First-principles data

Q: What does r²SCAN+rVV10 give for In2Te2Se (space group Cc, #9)?
A: The calculated direct band gap is 0.74 eV.

Task: estimate the r²SCAN result for a (01-18)-oriented surface of Hf2ZrC2 (space group R-3m, #166).
Answer: surface formation energy 1.94 J/m2

Task: estimate the r²SCAN+rVV10 result for Hg2ZnSe3 (space group Cc, #9).
Answer: formation energy -0.42 eV atom⁻¹

Q: What does optB86b-vdW give for SnGeS2 (space group Pmc2_1, #26)?
A: The calculated band gap Eg is 0.92 eV.

Q: What does r²SCAN+rVV10 give for ZnAlAsSe (space group Pmn21)?
A: The shear modulus μ is 37 GPa and the Young's modulus is 94 GPa.

Q: What does r²SCAN give for Gd2Te5 (space group Cmcm, #63)?
A: The formation energy is -1.20 eV atom⁻¹.

Task: estimate the r²SCAN+rVV10 result for AgMgGaSe3 (space group Cm, #8).
Answer: magnetic moment 0.00 μB/atom

Task: estimate the r²SCAN result for a (20-1)-oriented surface of GeMoO4 (space group C2/m, #12).
Answer: surface formation energy 1.21 J/m2

Q: What does r²SCAN+U give for Cu20O8(NO4)(AsO4)7 (space group P1)?
A: The volume is 11.4 Å³/atom.

Q: What does RPBE give for a (001)-oriented surface of Hf2GeSb3 (space group P-4m2, #115)?
A: The RPBE molecular adsorption energy of O2 is -1.49 eV.

Q: What does HSE give for ZrO2 (space group P42/nmc)?
A: The volume is 11.2 Å³/atom.
Experiment gives ZrO2 (P42/nmc) a volume of 11.13 Å³/atom (diffraction).

Task: estimate the the study of adsorption in HSE06+D4 (starting from r²SCAN's structures) result for a (001)-oriented surface of TiAg3 (space group P4/nmm, #129) (remark: on one of two sides that nearly tie).
Answer: ΔE_H* (HSE06+D4) 0.04 eV